{"formula": "CdMn2Te3", "sg": "P3m1", "case": "-1% uniaxial strain along [0001]", "xc": "PBEsol", "net magnetization [μB per atom]": 0.00}
{"formula": "MgCdZn2Te4", "sg": "Cm", "case": "+1.5% biaxial strain in the (001) plane", "xc": "r2SCAN", "longest Zn bond length in the first coordination shell [angstrom]": 2.689, "relative change in the (001) interplanar spacing [%]": -1.517}
{"formula": "Na3SbSe3", "sg": "P213", "xc": "HSE06@PBE", "calculated direct band gap [eV]": 2.769}
{"formula": "AuAgSn₈", "sg": "C222", "case": "biaxial ε∥ = -1.5%, (001) plane", "xc": "SevenNet-l3i5 (machine-learned potential)", "E_strain [meV atom⁻¹]": 2.039, "mean biaxial stress (tension positive) [GPa]": -0.832}
{"formula": "YAlO₃", "sg": "R32", "xc": "PBE0", "calculated direct band gap [eV]": 6.641}
{"formula": "B2 MgAu", "sg": "Pm-3m", "xc": "revPBE", "average volume per atom [Å3/atom]": 18.5, "measured": "volume 17.31 Å³/atom (diffraction)"}
{"formula": "Pt₇Si₄", "sg": "Imm2", "xc": "PET-OMat-S (machine-learned potential)", "remark": "without LO-TO splitting", "maximum zone-center phonon frequency (no LO-TO splitting) [1/cm]": 392}
{"formula": "CoPdNi6", "sg": "P4/mmm", "xc": "r2SCAN", "net magnetization [μB per atom]": 0.83}